## defect chalcopyrite cadmium indium telluride (space group I-4)
vdW-DF-cx results
shear modulus (VRH average): 12.96 GPa
modulus of elasticity (Hill average): 33.51 GPa
elastic tensor component C11: 38.02 GPa
elastic tensor component C12: 26.14 GPa
elastic tensor component C13: 20.40 GPa

## trigonal ZrPtSe4 (space group P-3m1)
PBE+D3(BJ) results
ΔHf: -0.86 eV/atom

## orthorhombic W3Re (space group Immm)
EAM (force field) results
remark: without LO-TO splitting
highest phonon wavenumber at q = 0 (without LO–TO splitting): 198 cm⁻¹

## rhombohedral LuInScAlO6 (space group R3)
r2SCAN results
ΔHf: -3.16 eV/atom

## CaCu2Si2 (space group I4/mmm), at 6 GPa
PET-OMat-S (machine-learned potential) results
atomic volume: 15.4 Å^3/atom
experimental value: CaCu2Si2 (I4/mmm) at ambient pressure: volume 16.32 Å³/atom (diffraction)

## tetragonal ordered PbSnTe0.5S0.5Se (space group P4/mmm)
optB88-vdW results
calculated band-gap energy: 0.00 eV

## monoclinic Ag2PdSn (space group Pm), ε_[100] = +1.6%, uniaxial
r2SCAN+rVV10 results
average DOS within approximately ±0.2 eV of the Fermi level: 0.341 states/eV per atom
energy relative to the unstrained structure: 0.901 meV per atom
longitudinal stress in uniaxial tension (+) or compression (−): 1.151 GPa

## TiSi (space group Cmmm), started as Cmmm
PBEsol results
average DOS within approximately ±0.2 eV of the Fermi level: 0.545 states/eV per atom